With vdW-DF-cx, we obtain for a 2D sheet of LuHCl [No. 166] (thickness 1 layer) a ΔHf of -1.5 eV per atom.
With r²SCAN, we obtain for a neutral Pd vacancy defect (Vac_Pd) in Sc2PdAu [No. 123] (cell size N_atoms = 32) an average DOS within approximately ±0.4 eV of the Fermi level of 0.717 states/eV per atom.
With PET-MAD-S 1.6 (machine-learned potential), we obtain for Ti2Nb3N5 [C2/m] a ΔHf of -1.5 eV per atom.
Calculations on a neutral Co-on-Hf antisite (Co_Hf) (6-fold site) in Hf3Co4Si4 [No. 71] (cell size N_atoms = 33) with LDA yield an average DOS within approximately ±0.4 eV of the Fermi level of 0.710 states/eV per atom, a DOS spin polarization near EF of -2.33 %, a total magnetization of the cell of 0.889 Bohr magnetons and a largest single-site spin moment (m_max) of 0.635 Bohr magnetons.
With GGA-PBEsol, we obtain for Ca2AlGaO5 [No. 1] a me* of 0.37 m0.
Calculations on In4GaN5(100) surface [No. 44] (3.4 Å thick) with HSE yield a surface energy γ of 1.2 J/m2.
With HISS, we obtain for a 2D sheet of MnNi2S6 [No. 12] (thickness 1 layer) a largest single-site spin moment (m_max) of 3.452 Bohr magnetons.
Calculations on Cu incorporated on the Ag sublattice (Cu_Ag) in AgAlS2 (silver aluminum sulfide) [No. 166] (x_Cu = 7.69%) with GW (G0W0@r2SCAN) yield a calculated widest band gap in the vicinity of the Fermi level of 3.045 eV and a calculated energy gap between occupied and unoccupied states of 3.045 eV. In the lab, undoped AgAlS2 (I-42d) shows a band gap of 3.13 eV (single crystal, room-temperature gap).
Calculations on a film with its surfaces parallel to the (100) planes of RuIn3 (around 7 angstroms thick, outermost indium swapped out for lead) with HSE yield a calculated band-gap energy of 0.0 eV.
Calculations on AuSnSb2 [No. 122] with BEEF-vdW yield an average DOS within approximately ±0.4 eV of the Fermi level of 0.448 states/eV per atom.
Calculations on P incorporated on the O sublattice (P_O) in rutile tin dioxide (x_P = 3.12%) with WC yield a total magnetization of the cell of 0.956 Bohr magnetons and a largest single-site spin moment (m_max) of 0.308 Bohr magnetons.
With PET-OMAD-S (machine-learned potential), we obtain for MgSc2Ir [P4/mmm] (remark: doubtful: it relaxed to a cell whose proportions differ from the given one's by over 8%) a softest optical mode frequency at q = 0 (negative if unstable) of 137.7 cm⁻¹.